Simulation summary

hexagonal PtRu$_{2}$Ni in P$\bar{6}$m2 | PET-OMat-S (machine-learned potential) (remark: without LO-TO splitting) | top zone-centre optical mode: 254 1/cm
AlB2-type MgB$_{2}$ in P6/mmm, +4.5% strain applied along the [1$\bar{1}$00] axis | PET-OMAD-S (machine-learned potential) (remark: without LO-TO splitting) | top zone-centre optical mode: 745 1/cm
cubic WO$_{3}$ in Pm$\bar{3}$m | DFT (PBE) (remark: without LO-TO splitting) | top zone-centre optical mode: 569 1/cm
tetragonal TlAlH$_{4}$ in I4/mcm | DFT (PBE) (remark: without LO-TO splitting) | top zone-centre optical mode: 1812 1/cm
InB3P4 in P-43m | AM05 (remark: without LO-TO splitting) | top zone-centre optical mode: 657 1/cm
rhombohedral SrLi$_{4}$CTe in R3m | DFT (PBE) (remark: without LO-TO splitting) | top zone-centre optical mode: 490 1/cm
tetragonal MgZnO$_{2}$ in P4mm | DFT (PBEsol) (remark: without LO-TO splitting) | top zone-centre optical mode: 613 1/cm
Ge3Si in P2/m | DFT (PBE) (remark: without LO-TO splitting) | top zone-centre optical mode: 438 1/cm
rhombohedral ScGaZnO$_{4}$ in R3m | DFT (PBE) (remark: without LO-TO splitting) | top zone-centre optical mode: 625 1/cm
rhombohedral PbSnSe$_{2}$ in R$\bar{3}$m | DFT (PBE) (remark: without LO-TO splitting) | top zone-centre optical mode: 136 1/cm
hexagonal SiGe in P$\bar{6}$m2, under biaxial strain of -1.5% in the (10$\bar{1}$0) plane, other dimensions fixed | GFN1-xTB (tight binding) (remark: without LO-TO splitting) | top zone-centre optical mode: 408 1/cm; vs expt.: Si0.5Ge0.5 (diamond-type random alloy, Fd-3m): highest zone-centre phonon 490 cm⁻¹ (film, 300 K, Raman scattering)
cubic MnNiSb in F$\bar{4}$3m, lattice parameters set to MnPtSb values | SevenNet-l3i5 (machine-learned potential) (remark: without LO-TO splitting) | top zone-centre optical mode: 117 1/cm